Calculated properties

* pre-perovskite PbTiO$_3$ (space group I4/m): HSE06 hybrid DFT calculated smallest direct gap 3.480 eV
* C$_4$H$_8$N$_2$O$_2$Se (space group P$\bar{1}$): r2SCAN+D3(BJ)-ATM calculated smallest direct gap 2.712 eV
* Zn3N2 (space group Fmmm), -3.6% uniaxial strain along [001]: HSE06 hybrid DFT (remark: doubtful) calculated smallest direct gap 0.956 eV; vs experiment: Zn3N2 (cubic anti-bixbyite, Ia-3): optical gap = 1.31 eV (film, optical transmittance and reflectance)
* C6Al2Cl10N2S4 (space group P-1), at 1.5 GPa: r2SCAN+D3(BJ) calculated smallest direct gap 0.936 eV
* In$_3$AlGa$_2$As$_3$Sb$_3$ (space group P31m): LAK calculated smallest direct gap 0.539 eV
* C$_6$H$_{11}$NO$_2$ (space group Pna2$_1$): rVV10 calculated smallest direct gap 4.594 eV
* SbSe$_2$ (space group C2/m), +2% biaxial strain in the (001) plane: GLLB-SC calculated smallest direct gap 1.725 eV
* SrBF5 (space group Pmn21): HSE12 calculated smallest direct gap 10.71 eV, median energy of the optical transitions 20.63 eV
* ordered CdS$_{0.25}$Te$_{0.75}$ (space group R3m): HSEsol calculated smallest direct gap 0.960 eV
* InBN$_2$ (space group C2/m): r2SCAN meta-GGA calculated smallest direct gap 0.467 eV
* ordered LiMg$_{0.5}$Cd$_{0.5}$N (space group R3m): GGA-PBEsol calculated smallest direct gap 0.480 eV
* Mg-Zr-Ir-In compound MgZrIrIn (space group F$\bar{4}$3m): HSE06 hybrid DFT calculated smallest direct gap 1.873 eV, hole mass (harmonic mean over directions) 0.522 m_e
* Zr$_3$PtS$_6$Se$_2$ (space group P3m1), -3% biaxial strain in the (0001) plane: rev-vdW-DF2 (remark: doubtful: the gap is so narrow that the bands may be crossed or inverted) calculated smallest direct gap 0.998 eV
* copper niobium sulfide CuNbS$_3$ (space group C2/m): HSE06 hybrid DFT calculated smallest direct gap 0.948 eV
* Ge2H6O2S (space group Cmcm), -1.5% uniaxial strain along [010]: TPSS calculated smallest direct gap 3.377 eV
* Rb$_2$LiPF$_6$ (space group Fm$\bar{3}$m): r2SCAN meta-GGA calculated smallest direct gap 4.673 eV